Calculated properties

Crystal	Space group	System	expt.	Method	Remark	Calculated band-gap energy [eV]
ZnPb3SeTe3	Pm	-	-	HSE03	-	0.67
NiIr5	P-6m2	-	-	DFT-PBEsol	-	0.00
Ga4CO4	I-4	-	-	DFT-HSE06	-	3.47
Al2In3AsSb4	R3m	-1.5% biaxial strain in the (0001) plane	-	DFT-HSE06	-	0.35
Bi2OS2	Ibam	+4.5% shear strain between [100] and [001]	unstrained Bi2OS2 (tetragonal layered, CeOBiS2 type, P4/nmm): band gap 0.99 eV (powder, diffuse reflectance)	mTASK	-	2.42
Sn6SiO8	F-43m	-	-	DFT-HSE06	-	2.25
ZrSSe	P63mc	-	ZrSSe (alloy, P-3m1): band gap 1.32 eV (optical absorption)	HSE06+D3	-	1.41
NbCoSi	F-43m	-	-	PBEsol+DMFT	-	0.85
ZnSiPSb	Cc	+1.5% biaxial strain in the (001) plane	-	LDA (VWN)	-	0.65
sanmartinite (WZnO4)	-	-1.2% uniaxial strain along [001]	-	DFT-PBEsol	-	2.81
CuKTe	P63/mmc	-	-	PBEsol+U	-	0.89
orthorhombic NiGe	-	-	-	DFT-HSE06	-	0.00
InCuSTe	I212121	-	-	DFT (LDA)	-	0.00
WSTe	P-6m2	-	-	HSE06+D3(BJ)	doubtful	0.27
CrB-type ScSi	Cmcm	-1% uniaxial strain along [010]	unstrained ScSi (Cmcm): band gap 0 eV (metallic, no gap)	HISS	-	0.00
PNSe	I212121	-	-	DFT-HSE06	-	2.84
Sr8RuIr3	Pm-3m	-	-	DFT-HSE06	-	0.00
PdTlRbF3Br	Pm	+2% biaxial strain in the (001) plane	-	DFT-HSE06	-	3.01
CdSe	Fm-3m	+2% biaxial strain in the (001) plane, other dimensions held	unstrained CdSe (phase not stated): band gap 1.74 eV (bulk, direct)	DFT-r2SCAN	-	0.00
AlIrHfMg	F-43m	-	-	DFT-HSE06	-	1.55
PtHfSi	F-43m	+2% uniaxial strain along [001], other dimensions held	-	DFT-HSE06	-	1.73
AuSrF5	P-1	on the lattice of CaAuF5	-	B3LYP	doubtful: it relaxed to a cell whose proportions differ from the given one's by over 8%	4.43
AlRhIrTa	R3m	-	-	AM05	-	0.00
Ru2BaKO6	Pmmm	-	-	DFT-r2SCAN	-	0.00
Zn2CdSeTe2	P2	+1.2% uniaxial strain along [010]	-	DFT (LDA)	-	0.16
Bi3SbTe6	Cm	-	-	HISS	-	0.72
Zr2Hf2GeSi	C2	-	-	r²SCAN+D3(BJ)-ATM	-	0.00
ScYSrTe4	P2/m	+0.8% biaxial strain in the (001) plane	-	GW (G0W0 from r²SCAN)	-	1.77
Mg2In2O5	R3m	-	-	sX-LDA	-	2.63
FeZrBa2O6	Fm-3m	-	-	DFT-HSE06	-	0.00
La4TeSe3S2	Pm	-	-	DSH	-	2.63
SrMgZnAl2	I-4m2	-	-	DFT-HSE06	-	0.00